{"compound": "CuAu-ordered CuInS2", "space_group": "P-4m2", "system": "-1.5% biaxial strain in the (110) plane", "lab value": "unstrained CuInS2 (I-42d): highest zone-centre phonon = 328 cm⁻¹ (infrared spectroscopy)", "method": "r2SCAN", "remark": "without LO-TO splitting", "top optical phonon [cm⁻¹]": 310}
{"compound": "TaAuPtNi", "space_group": "I-4m2", "system": "constrained to the TaIrPtNi lattice", "method": "HSE06", "density of states within about 0.2 eV of the Fermi level [states/eV per atom]": 0.570, "largest spin moment on one atom [μB]": 0.064}
{"compound": "Zn2SnTe4", "space_group": "P-42m", "method": "PET-MAD-S 1.6 (machine-learned potential)", "shear modulus (Hill average) [GPa]": 20.31, "Young's modulus (Hill average) [GPa]": 50.57, "elastic constant C11 [GPa]": 49.57, "elastic constant C12 [GPa]": 21.32, "elastic constant C13 [GPa]": 26.15, "elastic constant C33 [GPa]": 51.45}
{"compound": "MnCo2Al", "space_group": "Fm-3m", "system": "-1.2% biaxial strain in the (111) plane", "method": "r²SCAN+rVV10", "density of states within about 0.2 eV of the Fermi level [states/eV per atom]": 0.511, "mean Fermi velocity [10⁵ m/s]": 1.901, "spin polarisation near the Fermi level [%]": 44.40, "largest spin moment on one atom [μB]": 2.851, "energy relative to the unstrained cell [meV/atom]": 4.928, "mean in-plane stress, positive in tension [GPa]": -6.150}
{"compound": "Pd3In", "space_group": "Pm-3m", "system": "-0.75% biaxial strain in the (111) plane", "method": "PBEsol", "lowest optical phonon at the zone centre (negative if imaginary) [cm⁻¹]": 126.7}
{"compound": "RuNi2Al3", "space_group": "P4/mmm", "method": "AM05", "energy of formation [eV per atom]": -0.7}
{"compound": "SnHfSi2O8", "space_group": "Cmm2", "method": "PBEsol", "energy of formation [eV per atom]": -2.6}
{"compound": "NaAgCl6", "space_group": "R-3", "method": "PBEsol", "mean electron mass [electron masses]": 2.60}
{"compound": "Sc4Zn3CdSn4", "space_group": "Imm2", "method": "rev-vdW-DF2", "density of states within about 0.4 eV of the Fermi level [states/eV per atom]": 0.435}
{"compound": "Sc2TaZn6", "space_group": "P6/mmm", "method": "MACE-MPA-0 (machine-learned potential)", "volume [Å³ per atom]": 16}
{"compound": "spinel silicon nitride", "system": "biaxially strained by +1% in the (111) plane", "lab value": "unstrained Si3N4 (cubic spinel, Fd-3m): band gap = 4.8 eV (powder, soft X-ray absorption and emission spectroscopy)", "method": "PBEsol", "calculated band gap [eV]": 3.1}
{"compound": "CdB2PbO6", "space_group": "R-3", "system": "biaxially strained by +1.2% in the (10-10) plane", "method": "r2SCAN", "remark": "without LO-TO splitting", "top optical phonon [cm⁻¹]": 1219}
{"compound": "CsScMnCl6", "space_group": "P312", "method": "revPBE0", "volume [Å³ per atom]": 34}
{"compound": "Ti4CN2", "space_group": "I4/mmm", "system": "constrained to the Hf4CN2 lattice", "method": "r2SCAN", "density of states within about 0.2 eV of the Fermi level [states/eV per atom]": 0.732}
{"compound": "BaCu3O4", "space_group": "Cmmm", "method": "PET-OMat-S (machine-learned potential)", "lowest optical phonon at the zone centre (negative if imaginary) [cm⁻¹]": 99.87}
{"compound": "dimanganese nitride", "space_group": "P63/mmc", "system": "under 2 GPa", "method": "r2SCAN", "lowest optical phonon at the zone centre (negative if imaginary) [cm⁻¹]": 168.0}